{"formula": "orthorhombic Pb₃HfTi₂O₉", "sg": "Cmmm, no. 65", "case": "at 4 gigapascals", "xc": "DFT (PBEsol)", "atomic volume [Å³/atom]": 12}
{"formula": "tetragonal ordered AlP₀.₂As₀.₈", "sg": "I4̄, no. 82", "xc": "GFN1-xTB (tight binding)", "atomic volume [Å³/atom]": 22}
{"formula": "CdS", "sg": "P63/mmc", "xc": "revPBE", "atomic volume [Å³/atom]": 22, "experimental value": "CdS (F-43m): volume = 24.81 Å³/atom (diffraction)"}
{"formula": "cubic silicon nitride", "case": "+1.5% biaxial strain parallel to (001)", "xc": "MACE-MPA-0 (machine-learned potential)", "atomic volume [Å³/atom]": 9, "experimental value": "unstrained Si3N4 (P63/m): volume = 10.39 Å³/atom (200 K, diffraction)"}
{"formula": "cubic MgY₄Co", "sg": "F4̄3m, no. 216", "xc": "DFT (PBE)", "atomic volume [Å³/atom]": 26}
{"formula": "trigonal Pb₂GeSe₃", "sg": "P3̄m1, no. 164", "case": "+1% biaxial strain parallel to (101̄0)", "xc": "DFT (PBE)", "atomic volume [Å³/atom]": 28}
{"formula": "trigonal scandium aluminate", "sg": "P3m1, no. 156", "case": "at 10 gigapascals", "xc": "DFT (PBEsol)", "atomic volume [Å³/atom]": 10, "experimental value": "ScAlO3 (Pnma) at ambient pressure: volume = 9.30 Å³/atom (diffraction)"}
{"formula": "orthorhombic Rb₃NaV₂O₇", "sg": "C222₁, no. 20", "xc": "PBE+U", "atomic volume [Å³/atom]": 20}
{"formula": "rhombohedral alumina", "sg": "R3m, no. 160", "case": "[0001] axis strained uniaxially by -1.2%", "xc": "PBE+D4", "atomic volume [Å³/atom]": 9, "experimental value": "unstrained Al2O3 (R-3c): volume = 8.47 Å³/atom (diffraction)"}
{"formula": "cubic niobium phosphide", "sg": "Fm3̄m, no. 225", "xc": "r2SCAN+rVV10", "atomic volume [Å³/atom]": 16}
{"formula": "hexagonal tin monosulfide", "sg": "P6₃/mmc, no. 194", "xc": "DFT (PBEsol)", "atomic volume [Å³/atom]": 24, "experimental value": "SnS (Pnma): volume = 24.19 Å³/atom (diffraction)"}
{"formula": "Ru2PtAgAl", "sg": "I4mm", "case": "+4.5% uniaxial strain along [110]", "xc": "DFT (PBEsol)", "atomic volume [Å³/atom]": 15}
{"formula": "monoclinic Sr₂Ge₂As₃Cl₃", "sg": "Cm, no. 8", "xc": "DFT (PBE)", "atomic volume [Å³/atom]": 28}
{"formula": "monoclinic ordered GeSe₀.₈Te₀.₂", "sg": "C2/m, no. 12", "case": "at 0.5 gigapascals", "xc": "CHGNet 0.3.0 (machine-learned potential)", "remark": "doubtful: it relaxed to a cell whose proportions differ from the given one's by over 8%", "atomic volume [Å³/atom]": 24}
{"formula": "CdZnO2", "sg": "P-4m2", "xc": "PBE+U", "atomic volume [Å³/atom]": 14}
{"formula": "Föppl-structure lithium peroxide", "xc": "DFT (PBE)", "atomic volume [Å³/atom]": 9, "experimental value": "volume = 8.37 Å³/atom (diffraction)"}
{"formula": "tetragonal SnZn₂O₃", "sg": "I4̄m2, no. 119", "xc": "DFT (PBEsol)", "atomic volume [Å³/atom]": 14}
{"formula": "orthorhombic ordered GeS₀.₂₅Se₀.₇₅", "sg": "Pmm2, no. 25", "case": "at 1.5 gigapascals", "xc": "rev-vdW-DF2", "atomic volume [Å³/atom]": 22}
{"formula": "orthorhombic ordered Ba₀.₅Sr₀.₅TiO₃", "sg": "Pmm2, no. 25", "case": "[001] axis strained uniaxially by +0.8%", "xc": "PET-MAD-S 1.6 (machine-learned potential)", "atomic volume [Å³/atom]": 13}
{"formula": "hexagonal ordered Ta₀.₅Nb₀.₅P", "sg": "P6̄m2, no. 187", "case": "at 8 gigapascals", "xc": "r2SCAN+rVV10", "atomic volume [Å³/atom]": 15}
{"formula": "rhombohedral Ru₃Zr₂N₅", "sg": "R3̄m, no. 166", "xc": "PET-OMat-S (machine-learned potential)", "atomic volume [Å³/atom]": 11}
{"formula": "tetragonal RuIrGeSi", "sg": "P4mm, no. 99", "case": "+1% biaxial strain parallel to (001)", "xc": "SevenNet-l3i5 (machine-learned potential)", "atomic volume [Å³/atom]": 14}
{"formula": "monoclinic TaNb₂W₃", "sg": "Pm, no. 6", "xc": "DFT (PBEsol)", "atomic volume [Å³/atom]": 16}
{"formula": "monoclinic Ga₅AlP₆", "sg": "Cm, no. 8", "xc": "DFT (PBE)", "atomic volume [Å³/atom]": 21}